Computed values

CaF2-type NiSi$_{2}$ by DFT (PBEsol) => N(E) within ~0.4 eV of E$_{F}$ 0.269 states/eV per atom
In$_{2}$Ga$_{3}$As$_{5}$ [R3m, No. 160], (11$\bar{2}$0) surface plane, 6.2 Å film by DFT (PBE) => electron affinity (EA) 4.50 eV
HfZrSe$_{4}$ [P$\bar{3}$m1, No. 164], I$_{Se}$ (site 4 of 4), 1 in 24 by DFT (PBE) => calculated energy gap between occupied and unoccupied states 0.000 eV
WMoS$_{2}$Te$_{2}$ [Cm, No. 8], two-dimensional crystal, 2 layers by GLLB-SC (remark: doubtful) => directionally averaged hole effective mass (harmonic mean) 2.421 m₀
TaTi$_{2}$NbO$_{8}$ [Pmmm, No. 47] by optB86b-vdW => net magnetization 0.10 μB per atom
TaNi$_{2}$ [I4/mmm, No. 139] by MACE-MPA-0 (machine-learned potential) => formation energy per atom -0.33 eV per atom
RuNi [R$\bar{3}$m, No. 166], Ni$_{Ru}$ (q = 0), 32-atom cell by r2SCAN meta-GGA => N(E) within ~0.4 eV of E$_{F}$ 1.359 states/eV per atom
Ta$_{2}$Se [P4/nmm, No. 129] by MACE-MPA-0 (machine-learned potential) => mean atomic volume 19.2 Å³/atom [expt.: volume = 18.67 Å³/atom (diffraction)]
ScInSiGeO$_{7}$ [P1, No. 1] by r2SCAN meta-GGA (remark: doubtful: it includes the strain energy of another functional's geometry) => mixing energy relative to ScInSi$_{2}$O$_{7}$ and ScInGe$_{2}$O$_{7}$ in the C2 structure 4.970 meV per atom
ZrWC [P3m1, No. 156], (11$\bar{2}$0) surface plane, 6.2 Å film by DFT (PBE) (remark: doubtful: it includes the strain energy of another functional's geometry) => γ$_{surf}$ 2.63 J/m^2
α-PbO2-type SnO2 [Pbcn], (100) surface, 9.6 Å film by HSE06 hybrid DFT => calculated direct band gap 2.429 eV [expt.: SnO2 (Pbcn): band gap = 3.79 eV (film, (100) face, optical transmittance)]
VTaSe$_{4}$ [P$\bar{6}$m2, No. 187], v$_{Ta}$ (q = 0), 24-atom cell, from the pure elements by DFT (PBE) (remark: doubtful: it includes the strain energy of another functional's geometry) => formation energy E$_{f}$ 3.69 eV
TiO$_{2}$-II by DFT (PBEsol) => unit-cell parameter a 4.541 Å, b lattice parameter 5.498 Å, c lattice constant 4.886 Å [expt.: a = 4.531, b = 5.501, c = 4.906 Å (powder, on the paper's own axes)]
Ca$_{2}$NH [P$\bar{3}$m1, No. 164], (10$\bar{1}$0) surface plane, 9.0 Å film by DFT (PBEsol) => VBM depth below vacuum 2.50 eV
corundum V2O3 [R-3c], (0001) surface, 7.1 Å film by DFT (PBEsol) (remark: doubtful) => net magnetization 0.66 μB per atom
cubic Ba2RuSnO6 [Fm-3m, No. 225] by r²SCAN+rVV10 (remark: doubtful) => N(E) within ~0.4 eV of E$_{F}$ 0.343 states/eV per atom, spin polarization near the Fermi level -83.84 %
MgSnGeO$_{5}$ [Amm2, No. 38] by rigid-ion Morse (force field) => G$_{H}$ 76.22 GPa, Young's modulus (Voigt–Reuss–Hill average) 199.3 GPa, ν$_{H}$ 0.307, polycrystalline longitudinal elastic wave velocity v$_{l}$ 7.260 km/s, transverse elastic wave velocity in the polycrystal 3.830 km/s, Debye temperature (elastic) 559.8 K
BaMnGe [P4/nmm, No. 129], (100) surface plane, 9.9 Å film by rev-vdW-DF2 (remark: doubtful: this method may have relaxed the cell to another structure than the given one) => work function φ 2.83 eV
α-CsCl [Pm-3m], Se substituting for Cl, 1 in 16 by DFT-LDA => total magnetic moment per cell 1 Bohr magnetons, highest spin moment of any atom 0.840 Bohr magnetons
Bi$_{2}$O$_{2}$S [I4/mmm, No. 139], N$_{O}$, 1 in 10 by DFT (PBEsol) => unit-cell parameter a 3.825 Å, c lattice constant 11.93 Å, average distance from the impurity site to the 4 nearest atoms 2.235 Å, relative change in mean atomic volume 0.451 %
Ti2Cr6CN3 [C2] by DFT (PBEsol) => mean atomic volume 10.1 Å³/atom
α-Ga$_{2}$O$_{3}$ [R$\bar{3}$c, No. 167], (10$\bar{1}$1) surface plane, 6.2 Å film by DFT (PBEsol) => mean distance to the closest neighbouring atom 1.881 Å, geometric slab thickness excluding atomic radii 4.458 Å, shortest nearest-neighbor distance 1.845 Å
ordered MgS0.25Se0.25Te0.5 [Amm2, No. 38], bromine-on-sulfur substitution, 1 in 4 by DFT (PBEsol) => unit-cell parameter a 8.798 Å, b lattice parameter 8.710 Å, c lattice constant 12.23 Å, average distance from the impurity site to the 4 nearest atoms 2.836 Å, relative change in mean atomic volume 2.713 %
BiSbSeTe$_{2}$ [R3m, No. 160], two-dimensional crystal, 2 layers by PBE+D3(BJ) (remark: doubtful) => VBM depth below vacuum 4.85 eV